Simulation summary

[HSE] KAs (space group No. 19): volume per atom = 31.9 Å³/atom [observed: volume = 31.13 Å³/atom (293 K, diffraction)]
[r²SCAN] Tb2FeCo2 (space group No. 71): rigidity modulus = 24 GPa, elastic modulus = 66 GPa
[r²SCAN] Fe3Co4Ge (space group No. 123), (100) facet: E_surf = 2.33 J m⁻²
[HSE] metamunirite (sodium metavanadate), temperature: 300: lattice thermal conductivity along the most conductive direction at room temperature from the Boltzmann transport equation with HSE06 = 3.15 W/(m K), κL,avg (300 K, isotopically pure, BTE, HSE06) = 1.72 W/(m K), relative contribution of four-phonon processes to the scattering of heat-carrying modes at room temperature, from the Boltzmann transport equation with HSE06 = 26.9 %, MFP below which phonons contribute 50% of κ_lat at room temperature (HSE06, BTE) = 2.1 nm, κ_lat (a axis, 300 K, HSE06 BTE) = 1.19 W/(m K), bb component of the lattice thermal conductivity tensor at room temperature (BTE with HSE06 force constants) = 3.15 W/(m K)
[r2SCAN+rVV10] SbTeSe3 (space group No. 2): E_form = -0.10 eV/atom
[r²SCAN] Sr2Cu2ZrS5 (space group No. 12): incompressibility = 63 GPa
[TASK] CaIn2P2 (space group No. 194): calculated smallest vertical gap minus fundamental gap at the TASK level = 0.42 eV
[GGA-PBEsol] Sc2HfN3 (space group No. 71), wavelength: 633, thickness: 10: a* (+ red, − green) = 11, b* (yellowness/blueness) = -25, chroma = 28, α_sol (flat surface) = 41 %, visible light transmission (VLT) at 10 nm film thickness = 90 %, spectral width of the hyperbolic region = 0.00 eV
[r²SCAN] Fe5Sn7 (space group No. 107): largest atom-resolved magnetic moment = 2.64 μ_B, magnetisation μ0M = 0.00 T, absolute value of the spin polarization at EF = 0.00 %, magnetic energy difference ΔE = E_other − EFM (lowest-energy other order) = -10 meV per magnetic atom
[r²SCAN] Hf8C5 (space group No. 166): total magnetic moment per atom = 0.00 μB/atom
[r²SCAN] BaAuSb (space group No. 194): E_form = -1.08 eV/atom
[r²SCAN] Sr3Sn2O7 (space group No. 63): E_form = -2.58 eV/atom
[r²SCAN] Hf9Re4As (space group No. 194): volume per atom = 19.7 Å³/atom
[vdW-DF3-opt2] Ruddlesden-Popper strontium orthotitanate (space group No. 139): mass density = 5.03 g/cm³, energy relative to the most stable decomposition products = -10 meV/atom [observed: density = 4.7 g/cm³]
[r²SCAN] ZnInGaTe4 (space group No. 82): total magnetic moment per atom = 0.00 μB/atom
[GGA-PBEsol] LaCuSi (space group No. 194), wavelength: 633, thickness: 10: b* (yellowness/blueness) = -2, chroma = 3, α_sol (flat surface) = 50 %, visible light transmission (VLT) at 10 nm film thickness = 34 %, spectral width of the hyperbolic region = 0.00 eV, variation of reflectance R with polarisation at 633 nm = 0 points